formula & symmetry & system & theory & remark & formation energy per atom [eV per atom] & experimental value \\
\hline
ThCr2Si2-type BaPd$_{2}$As$_{2}$ & - & - & DFT-PBEsol & - & -0.79 & - \\
Mn$_{2}$PtNi$_{9}$ & P4/mmm, no. 123 & - & DFT-PBEsol & doubtful: it includes the strain energy of another functional's geometry & -0.05 & - \\
M-YTaO$_{4}$ & - & - & DFT-PBEsol & - & -3.34 & formation enthalpy -2067 kJ/mol, or -3.571 eV/atom (powder, 298 K, oxide melt solution calorimetry) \\
RuNiSi$_{2}$ & P2$_{1}$, no. 4 & - & DFT-PBEsol & - & -0.68 & - \\
HfPt$_{2}$Se$_{3}$S$_{2}$Te & Cm, no. 8 & - & PET-OMAD-S (machine-learned potential) & doubtful: it includes the strain energy of another functional's geometry & -0.65 & - \\
LiAgF$_{2}$ & Pmn2$_{1}$, no. 31 & - & WC & - & -1.93 & - \\
NaY$_{2}$ScS$_{4}$ & C2/m, no. 12 & - & DFT-r2SCAN & doubtful: it includes the strain energy of another functional's geometry & -2.18 & - \\
MgZnGa$_{3}$AlO$_{8}$ & R3m, no. 160 & - & SevenNet-l3i5+D3(BJ) (machine-learned potential) & - & -2.24 & - \\
InSbSe$_{3}$ & R3m, no. 160 & - & r2SCAN+D3(BJ) & - & -0.48 & - \\
HfZrSiGeO$_{8}$ & I$\bar{4}$m2, no. 119 & - & revPBE & doubtful: it includes the strain energy of another functional's geometry & -2.61 & - \\
WMoS$_{4}$ & C2/m, no. 12 & nanosheet, 1 layer & TPSS & doubtful: it includes the strain energy of another functional's geometry & -0.84 & - \\
Zr$_{3}$Si$_{3}$N$_{8}$ & R$\bar{3}$m, no. 166 & - & MACE-MPA-0 (machine-learned potential) & - & -0.97 & - \\